Formula & Space group & Case & Method & Remark & Result & experimental value \\
\hline
ZrTiS4 & P21/m & neutral Zr vacancy, 24-atom cell, from the pure elements & GGA-PBEsol & - & formation energy 6.22 eV & - \\
Hf$_{2}$Au(110) surface & #139 & 4.5 Å thin film & GGA-PBE & - & work function 3.94 eV & - \\
β-silicon nitride(0001) surface & - & 7.3 Å thin film & HSE & - & computed electronic band gap 3.26 eV & bulk Si3N4 (amorphous): band gap 5.0 eV (stoichiometric) \\
Si$_{4}$CGe$_{3}$ & #160 & neutral carbon antisite on the silicon site (site 2 of 4), 32 atoms/cell & GGA-PBEsol & - & average displacement of first-nearest-neighbor atoms away from the defect site -0.264 angstrom; maximum host-atom displacement Δr$_{max}$ 0.292 angstrom & - \\
ordered In$_{0.5}$Ga$_{0.5}$N & #156 & neutral indium antisite on the gallium site (site 1 of 4), 48 atoms/cell & GGA-PBEsol & - & average displacement of first-nearest-neighbor atoms away from the defect site 0.161 angstrom; maximum host-atom displacement Δr$_{max}$ 0.165 angstrom & - \\
SrPtAs(11-20) surface & #194 & 8.6 Å thin film & r²SCAN & - & N(E) within ~0.4 eV of E$_{F}$ 0.658 states/eV per atom & - \\
Co$_{2}$Cu & #164 & - & MEAM (force field) & - & V/N 11.4 Å^3/atom & - \\
LiDyS$_{2}$ & #166 & - & GGA-PBE & - & lattice parameter a 3.911 angstrom; lattice parameter c 18.51 angstrom; ρ 4.745 g cm⁻³; mean NN distance 2.733 angstrom; smallest interatomic separation 2.732 angstrom & a = 3.897, c = 18.47 Å \\
ordered Ge$_{0.875}$Si$_{0.125}$ & #38 & neutral missing germanium atom (site 2 of 5), 32 atoms/cell & MS2 & - & computed HOMO-LUMO gap 0.000 eV & - \\
GaAl$_{6}$As$_{7}$ & #8 & neutral missing arsenic atom (site 3 of 7), 42 atoms/cell & RPBE & doubtful & computed width of the largest electronic gap close to E$_{F}$ 0.482 eV & - \\
ordered Mg$_{0.5}$Zn$_{0.5}$O & #26 & - & DFT-LDA & doubtful: it includes the strain energy of another functional's geometry & ΔH$_{f}$ -2.35 eV/atom & - \\
Pb2SSe & R-3m & (11-20) surface, 6.4 Å film & PBE+rVV10L & - & computed electronic band gap 0.00 eV & bulk PbS0.5Se0.5 (alloy, Fm-3m): band gap 0.33 eV (300 K) \\
TeSe$_{7}$ & #221 & - & GGA-PBEsol & - & N(E) within ~0.4 eV of E$_{F}$ 0.524 states/eV per atom; highest Γ-point phonon frequency of the simulation cell 204.6 1/cm & - \\
E-phase TiNiSi(100) surface & - & 12.2 Å thin film & r²SCAN & - & N(E) within ~0.2 eV of E$_{F}$ 0.450 states/eV per atom & - \\
Pt2SSeTe2 & Pm & neutral Se interstitial, 24-atom cell & rev-vdW-DF2 & - & maximum host-atom displacement Δr$_{max}$ 1.869 angstrom & - \\
CoCuAl2 & P4/mmm & (110) surface, 10.2 Å film & vdW-DF-cx & - & N(E) within ~0.2 eV of E$_{F}$ 0.478 states/eV per atom; maximum local spin moment 0.557 μB & - \\
Ga2SeS & P-3m1 & sheet, 1 layer & PBE+D3(BJ) & - & computed smallest direct gap 2.332 eV & - \\
ScCo$_{2}$Si$_{2}$(100) surface & #139 & 3.7 Å thin film & PET-OMat-S (machine-learned potential) & - & specific surface energy 2.05 J/m² & - \\
lanthanum hexaboride & #221 & substitutional nitrogen impurity at the boron site, substituted fraction x = 1/24 & GGA-PBEsol & - & N(E) within ~0.4 eV of E$_{F}$ 0.161 states/eV per atom & - \\
beta-gallium(II) telluride & - & - & PBEsol+D3(BJ) & doubtful & N(E) within ~0.2 eV of E$_{F}$ 0.016 states/eV per atom & - \\
Na$_{3}$BiO$_{4}$ & #65 & substitutional nitrogen impurity at the oxygen site (6-fold site), doped with 12.5% nitrogen, biaxially strained by -0.8% in the ordered crystal's own (001) plane & GGA-PBEsol & - & total magnetization of the cell 1 μB; maximum local spin moment 0.665 μB & - \\
OsRhAl$_{2}$(110) surface & #225 & 16.9 Å thin film & GGA-PBEsol & - & work function 4.97 eV & - \\
Ti3NbCN3 & Cm & - & MACE-MPA-0 (machine-learned potential) & - & V/N 9.9 Å^3/atom & - \\
TaTi & #221 & - & GGA-PBE & - & V/N 17.5 Å^3/atom & - \\
Cs₂LiSbI₅Br & Pm & - & PET-OMat-S (machine-learned potential) & doubtful: the cell and its end members may not have kept one structure & ΔH$_{mix}$ relative to Cs$_{2}$LiSbBr$_{6}$ (Amm2) and Cs$_{2}$LiSbI$_{6}$ (Amm2) 3.392 meV per atom & - \\
Ta$_{2}$Mo$_{3}$(010) surface & #69 & 9.2 Å thin film & GGA-PBE & doubtful & N(E) within ~0.2 eV of E$_{F}$ 0.765 states/eV per atom & - \\
SnSi$_{2}$CGe$_{2}$ & #1 & substitutional bismuth impurity at the tin site (next to 2 C and 2 Ge), substituted fraction x = 1/6 & r²SCAN & - & substitutional energy 0.18 eV & - \\
Sc$_{5}$AlN$_{6}$(100) surface & #12 & 20.1 Å thin film & PW91 & doubtful: it includes the strain energy of another functional's geometry & specific surface energy 1.06 J/m² & - \\
ordered In$_{0.2}$Ga$_{0.4}$Al$_{0.4}$As & #8 & substitutional silicon impurity at the gallium site (site 1 of 2), substituted fraction x = 1/6 & GGA-PBEsol & - & lattice parameter a 7.095 angstrom; lattice parameter b 4.068 angstrom; lattice parameter c 16.73 angstrom; ⟨d⟩ from the doped site to its 4 NNs 2.421 angstrom; relative change in volume per atom 0.252 % & - \\
WSiC$_{2}$ & #156 & substitutional boron impurity at the carbon site (next to 4 Si), substituted fraction x = 1/16 & LAK & - & N(E) within ~0.4 eV of E$_{F}$ 0.254 states/eV per atom & - \\
TiO2-II & Pbcn & - & GGA-PBE & - & V/N 10.5 Å^3/atom & TiO2 (P42/mnm): volume 10.41 Å³/atom (diffraction) \\
K$_{2}$HCl(11-20) surface & #166 & 8.6 Å thin film & vdW-DF2 & - & E$_{vac}$ − E$_{CBM}$ 0.76 eV & - \\